| formula | space group | system | observed | method | calculated band gap [eV] |
|---|---|---|---|---|---|
| GeTiO3 | #148 | biaxially strained by -3% in the (0001) plane, cell otherwise fixed | - | MS2 | 1.2 |
| KSrLaWO6 | #216 | - | - | HSE06@PBE | 4.2 |
| scandium indium nitride ScInN2 | #123 | uniaxially strained by -1.5% along [001] | - | optB88-vdW | 0.3 |
| cadmium mercury zinc selenide CdHg3Zn2Se6 | #156 | - | - | HSE06 | 0.6 |
| cadmium mercury telluride Cd5Hg3Te8 | #6 | Pm site ordering, fraction of unlike pairs = 54% | - | r²SCAN | 0.5 |
| Pb2SiN2Cl2 | #12 | pressurized to 2 GPa | - | revPBE | 2.3 |
| MgZnO2 | P3m1 | -1% uniaxial strain along [0001] | Mg0.5Zn0.5O (alloy): band gap = 4.5 eV (film, metastable solid solution) | HSE06@PBE | 3.6 |
| GeSn3O8 | P-4m2 | - | - | vdW-DF-cx | 1.0 |
| beta-gallium monosulfide | #194 | - | band gap = 2.53 eV (beta polytype, hexagonal, 300 K, photomodulated reflectance) | GW (G0W0@PBE) | 2.4 |
| HfSiO4 | Cmmm | on the lattice of TiSiO4 | unstrained HfSiO4 (amorphous): band gap = 6.0 eV | HSE06 | 3.4 |
| sodium bismuth disulfide | #141 | - | NaBiS2 (alloy, Fm-3m): band gap = 1.4 eV (nanostructure, optical absorption) | HSE06@PBE | 1.2 |
| CdCu intermetallic | #99 | - | - | PBE+D3 | 0.0 |
| cubic calcium hafnium oxide | - | - | - | HSE06@PBE | 5.4 |
| PbSnI6 | R3 | - | - | PBEsol+D3(BJ) | 0.5 |
| magnesium copper lead telluride MgCu2PbTe4 | #82 | - | - | PBEsol | 0.0 |
| YScAlN3 | P2/c | at 15 GPa | - | rSCAN | 0.6 |
| bismuth copper sulfide BiCu3S3 | #148 | biaxially strained by +1.6% in the (0001) plane, cell otherwise fixed | unstrained BiCu3S3 (P212121): optical gap = 1.4 eV (direct forbidden Tauc fit, optical absorption) | r²SCAN | 0.8 |
| GeBi2SeTe3 | Imm2 | - | - | PBE0 | 0.6 |
| Ge6Si5C | #156 | ε_biax = -2.4% in the (11-20) plane | - | GFN1-xTB (tight binding) | 0.0 |
| cuprite (red copper oxide) | - | under uniaxial strain of +3% in the [111] direction, other dimensions fixed | unstrained Cu2O (Pn-3m): band gap = 2.1 eV (direct) | HSE06 | 1.9 |
| orthorhombic perovskite strontium tin oxide | #62 | - | band gap = 4.27 eV (orthorhombic perovskite, indirect) | HSE06@PBE | 3.0 |
| huntite-type YGa3B4O12 | R32 | - | - | HSE06 | 6.3 |
| GeBi2Te4 | - | freestanding sheet, biaxial in-plane strain ε = -1.6% | - | HSE06@PBE | 1.0 |
| magnesium scandium sulfide thiospinel | - | initial space group I41/amd | band gap = 3.0 eV (powder, 300 K, optical) | LDA | 1.3 |